First-principles data

## CdIn2Se2Te2 (C2)
GGA-PBEsol results
bulk modulus: 28 GPa

## fluorite thoria, -2.25% [111] uniaxial strain
HSE results
calculated smallest direct gap: 6.250 eV
experimental value: unstrained ThO2 (fluorite, Fm-3m): band gap = 6.0 eV

## Te (P3121), -0.5% uniaxial strain along [0001]
PET-OMat-S (machine-learned potential) results
remark: without LO-TO splitting
highest zone-center phonon frequency: 130 cm-1
experimental value: unstrained Te (crystalline tellurium (helical chains), P3121): highest zone-centre phonon = 144 cm⁻¹ (Raman spectroscopy)

## Cd3HgSSeTe2 (Cm)
r²SCAN results
mean distance from Cd to its 4 nearest neighbours: 2.722 Å
mean distance from Hg to its 4 nearest neighbours: 2.747 Å

## AlPSSe3 (P1)
LDA results
mean electron effective mass: 0.70 m_e

## HgAt2 (P42/nmc)
r²SCAN+D3(BJ) results
mean electron effective mass: 0.10 m_e

## ordered Ga0.2Al0.8N (Imm2), +1% [100] uniaxial strain
r²SCAN results
energy relative to the unstrained cell: 0.986 meV/atom
uniaxial stress, positive in tension: 3.257 GPa

## Ti2VSn (P4/mmm), on the lattice of Ti2TaSn
r²SCAN results
resistivity from phonons at 300 K (in the basal plane): 62.19 μΩ cm
resistivity from phonons at 300 K (along c): 63.44 μΩ cm
electron-phonon coupling constant λ: 0.653
electrons' mean free path at 300 K: 2.429 nm

## WC-type molybdenum phosphide, +2.4% [1-100] uniaxial strain
LDA results
density of states within about 0.2 eV of the Fermi level: 0.436 states/eV per atom
mean Fermi velocity: 5.708 10⁵ m/s
energy relative to the unstrained cell: 7.513 meV/atom
uniaxial stress, positive in tension: 6.996 GPa

## HfZrO (P3m1), [0001], [1-100] shear strain component = +1.2%
GGA-PBEsol results
density of states within about 0.2 eV of the Fermi level: 0.294 states/eV per atom
mean Fermi velocity: 5.164 10⁵ m/s
Drude plasma energy (mean over directions): 4.048 eV
resistivity times mean free path, ρλ (mean over directions): 18.04 10⁻¹⁶ Ω m²
energy relative to the unstrained cell: 0.703 meV/atom
shear stress: 1.214 GPa

## HgPbF6 (R-3)
DD-r²SCANH results
calculated band gap: 4.93 eV

## Cd4Hg2S3Se3 (Cm)
HSE results
calculated band gap: 1.18 eV

## NiAuSn (I4/mmm), +0.75% [100] uniaxial strain
r²SCAN+rVV10 results
calculated band gap: 0.00 eV

## VPt (P4/mmm), ε_biax = +1.5% in the (100) plane
HSE12s results
remark: without LO-TO splitting
highest zone-center phonon frequency: 229 cm-1

## NbMn4Mg (F-43m)
r²SCAN results
lowest optical phonon at the zone centre (negative if imaginary): -60.02 cm⁻¹

## MgPtSn (F-43m)
RPA@r²SCAN results
formation energy: -0.69 eV/atom